We ran PBE+U on AgMnTi2F11 [C2/m] and found that its formation energy from the elements is -3.2 eV per atom. We ran GGA-PBE on AuCuCl2 [P4/mmm] (on the lattice of AgCuCl2) and found that its mean nearest-neighbour distance is 2.704 Å and its average distance from the Au site to its 6 nearest neighbors is 2.707 Å. We ran SCAN on GaAlP2 [R3m] (remark: doubtful: it includes the strain energy of another functional's geometry) and found that its formation energy from the elements is -0.6 eV per atom. When PbSrFeBiO6 [F-43m] is calculated with CHGNet 0.3.0 (machine-learned potential) (remark: not the ground state), the cell volume per atom is 14 Å³/atom. We ran GGA-PBE on InTaO4 [Cmmm] ((100) biaxial strain, ε = +2%) and found that its softest optical mode frequency at q = 0 (negative if unstable) is -112.4 cm⁻¹, its average high-frequency dielectric constant is 5.067 and its zero-frequency electronic refractive index (directional average) is 2.251. When CdZnO2 [Pmc21] (under uniaxial strain of +3% in the [001] direction) is calculated with RPBE, the energy relative to the unstrained structure is 4.058 meV atom⁻¹ and the uniaxial tensile stress (negative in compression) is 3.085 GPa. When CdSnO2 [Pm] is calculated with rev-vdW-DF2, the electron effective mass m* is 0.59 m_e. When TaNb7N8 [P2/m] is calculated with GGA-PBEsol, the DOS within ~0.4 eV of E_F is 0.430 states/eV per atom. When half-Heusler LaPtBi [F-43m] is calculated with CHGNet 0.3.0 (machine-learned potential), the softest optical mode frequency at q = 0 (negative if unstable) is 81.20 cm⁻¹. Experiment gives unstrained Na5NiSO2 (P4/mmm) a volume of 18.99 Å³/atom (diffraction). When Na5NiSO2 [P4/mmm] ((100) biaxial strain, ε = -1%) is calculated with MACE-MPA-0 (machine-learned potential), the cell volume per atom is 19 Å³/atom. We ran PET-OMAD-S (machine-learned potential) on B6N5P [Cm] (remark: doubtful: it includes the strain energy of another functional's geometry) and found that its formation energy from the elements is -0.9 eV per atom. We ran LDA on InAgS [Cmme] and found that its cell volume per atom is 28 Å³/atom. We ran MACE-MPA-0 (machine-learned potential) on Na2MgCd [P63/mmc] (+4.5% uniaxial strain along [1-100], other dimensions held) and found that its energy relative to the unstrained structure is 5.603 meV atom⁻¹ and its uniaxial tensile stress (negative in compression) is 1.294 GPa. When an ultrathin sheet of BN is calculated with PBE+D3(BJ) (remark: without LO-TO splitting), the maximum zone-center phonon frequency (no LO-TO splitting) is 1352 cm⁻¹. We ran GGA-PBEsol on VFe2Co [P4/mmm] (under uniaxial strain of +1.5% in the [100] direction) (remark: doubtful) and found that its DOS within ~0.2 eV of E_F is 1.015 states/eV per atom, its mean Fermi speed is 2.175 10⁵ m/s, its near-E_F spin polarization is -63.76 %, its maximum local spin moment is 1.816 μB, its energy relative to the unstrained structure is 1.414 meV atom⁻¹ and its uniaxial tensile stress (negative in compression) is 2.252 GPa. We ran rev-vdW-DF2 on LiPO3 [R3m] and found that its harmonic average of the effective mass of holes over crystal directions is 2.362 m_e, its elastic modulus C11 is 53.95 GPa, its elastic modulus C12 is 27.03 GPa, its elastic modulus C13 is -11.35 GPa and its elastic modulus C33 is 16.12 GPa. Measurements on Y2O3 (Ia-3) find a band gap of 5.6 eV (approximate). When A-type Y2O3 [P-3m1] is calculated with GW (G0W0@PBE), the calculated bandgap is 5.7 eV. When MnPb3Se2Te2 [Pm] is calculated with r²SCAN (remark: not the ground state), the average distance from the Mn site to its 6 nearest neighbors is 3.131 Å. When La5Sn3 [P63/mcm] ((10-10) biaxial strain, ε = +2%) is calculated with GGA-PBEsol, the unit-cell parameter c is 6.947 Å, the ρ is 6.486 g/cm^3, the mean nearest-neighbour distance is 3.264 Å, the min. Sn–1NN distance is 3.207 Å, the longest Sn–neighbour distance in the first coordination sphere is 4.079 Å and the strain component in the direction normal to (10-10) is -1.471 %. We ran GGA-PBE on Pb6OS5 [C2/m] and found that its formation energy from the elements is -0.6 eV per atom. We ran GGA-PBE on CdHg4S5 [I-4m2] and found that its bulk modulus B is 51 GPa. We ran MACE-MPA-0 (machine-learned potential) on InAsO4 [P3121] and found that its bulk modulus B is 20 GPa. When Co2ZrSi2 [I4/mmm] is calculated with AM05 (remark: doubtful: it includes the strain energy of another functional's geometry), the formation energy from the elements is -0.9 eV per atom. Experimentally, unstrained Cs2SnBr3I3 (cubic, Fm-3m) has a band gap of 1.43 eV. We ran GGA-PBEsol on Cs2SnBr3I3 [R3m] (-2% biaxial strain in the (11-20) plane) and found that its calculated E_g^dir is 0.334 eV. Measurements on unstrained CuSe (P63/mmc) find a volume of 19.31 Å³/atom (diffraction). We ran PET-MAD-S 1.6 (machine-learned potential) on orthorhombic CuSe (under uniaxial strain of +0.75% in the [001] direction) and found that its cell volume per atom is 20 Å³/atom. When GaAl5P2Sb4 [Cm] is calculated with GGA-PBEsol, the formation energy from the elements is -0.2 eV per atom. In the lab, Cr2S3 (R-3) shows an ordered moment of 1.82 μB (β, for Cr, 4.2 K, Cr III site). We ran GGA-PBEsol on Cr2S3 [R-3] and found that its maximum local spin moment is 2.356 μB. We ran r²SCAN on Zr3WMo2N6 [P3m1] and found that its formation energy from the elements is -0.9 eV per atom. When InAl2P3 [Cmc21] (-0.75% biaxial strain in the (001) plane) is calculated with GGA-PBE, the cell volume per atom is 22 Å³/atom. When In4Sb3I3 [P2/m] ((001) biaxial strain, ε = -1.5%) is calculated with GGA-PBEsol, the longest I–neighbour distance in the first coordination sphere is 3.210 Å and the strain component in the direction normal to (001) is 0.887 %. When Mn6IrFeN2 [Fm-3m] ((001) biaxial strain, ε = -2.4%) is calculated with GGA-PBE, the cell volume per atom is 10 Å³/atom. When NbOCl3 [P-421m] (under uniaxial strain of +3.6% in the [100] direction) is calculated with PET-OMat-S+D3(BJ) (machine-learned potential), the energy relative to the unstrained structure is 0.906 meV atom⁻¹ and the uniaxial tensile stress (negative in compression) is 0.308 GPa.